| compound | space group | system | method | remark | result | measured |
|---|---|---|---|---|---|---|
| MoAs₂ (molybdenum diarsenide) | C2/m | - | r2SCAN+rVV10 | - | density of states within about 0.2 eV of the Fermi level 0.328 states/eV per atom | - |
| K₅CuSe₃ | P-62m | - | PBEsol | - | lowest optical phonon at the zone centre (negative if imaginary) 37.26 cm⁻¹ | - |
| In2Al3Sb5 | R3m | - | PET-OMat-S (machine-learned potential) | - | formation energy -0.12 eV per atom | - |
| MgAl₂ZrO₆ | P4/mmm | - | PBEsol | - | hole mass (harmonic mean over directions) 0.870 m_e | - |
| Tl2ClBr | R-3m | - | PBE | doubtful: it includes the strain energy of another functional's geometry | formation energy -0.99 eV per atom | - |
| MgFeO₃ | R-3 | uniaxial [0001] strain of +2% | PBEsol | - | mean transverse strain -0.481 % | - |
| ordered Ga₁.₅Al₀.₅O₃ | Cm | +1% equibiaxial strain in (100), other strain components zero | PBE | - | calculated band gap 2.27 eV | Ga1.5Al0.5O3 (alloy, monoclinic beta, C2/m): band gap = 5.15 eV (film, XPS energy loss onset) |
| PtSe2 | - | sheet | PBEsol | - | electron affinity 4.37 eV | - |
| GaAlNAs | P3m1 | (0001) in-plane biaxial strain of -1% | PBE | - | density of states within about 0.2 eV of the Fermi level 0.113 states/eV per atom; energy relative to the unstrained cell 2.081 meV/atom; mean in-plane stress, positive in tension -1.956 GPa | - |
| cubic Laves phase ZrV₂ | - | - | r2SCAN+SOC | - | density of states within about 0.2 eV of the Fermi level 2.035 states/eV per atom | - |
| Zn4Se3Te | Cm | +3% uniaxial strain along [010], other dimensions held | PET-OMAD-S (machine-learned potential) | - | energy relative to the unstrained cell 6.512 meV/atom; uniaxial stress, positive in tension 2.841 GPa | - |
| Cs4WSO6 | P3 | - | PBE | doubtful | electron effective mass 7.76 electron masses | - |